Calculated properties

Calculations on NaTl2Bi (P4/mmm) with r²SCAN yield an atomic volume of 29.3 Å³/atom.
Calculations on tetragonal lithium strontium arsenide Li2SrAs (P4/nmm) with r2SCAN+rVV10 yield an atomic volume of 24.4 Å³/atom.
Calculations on tetragonal potassium ruthenium niobium oxide K2RuNbO6 (P4/mmm) with r²SCAN yield an atomic volume of 12.2 Å³/atom.
Calculations on hexagonal niobium boride NbB3 (P6/mmm) with r²SCAN yield an atomic volume of 9.8 Å³/atom.
With r²SCAN, we obtain for monoclinic cesium rubidium oxide CsRbO (P21/m) an atomic volume of 28.7 Å³/atom.
With r²SCAN, we obtain for HfCo2B2 (Fddd) an atomic volume of 10.8 Å³/atom.
Calculations on Li2MnO2 (Immm) with r2SCAN+rVV10 yield an atomic volume of 9.7 Å³/atom. In experiments on Li2MnO2 (P-3m1), the volume is 9.38 Å³/atom (diffraction).
Calculations on GaVMoO7 (Pm) with PBE yield an atomic volume of 33.0 Å³/atom.
Calculations on tetragonal rubidium lead gallium oxide RbPbGaO4 (I-4) with HSE06 yield an atomic volume of 19.7 Å³/atom.
Calculations on TiOF2 (P3121) with PBE yield an atomic volume of 14.3 Å³/atom.
With PBEsol, we obtain for orthorhombic AsS4Tl5 (Cmc21) an atomic volume of 27.7 Å³/atom.
With r2SCAN+U+rVV10, we obtain for CsVCl3 (P63/mmc) an atomic volume of 26.8 Å³/atom. In experiments on CsVCl3 (P63/mmc), the volume is 26.79 Å³/atom (diffraction).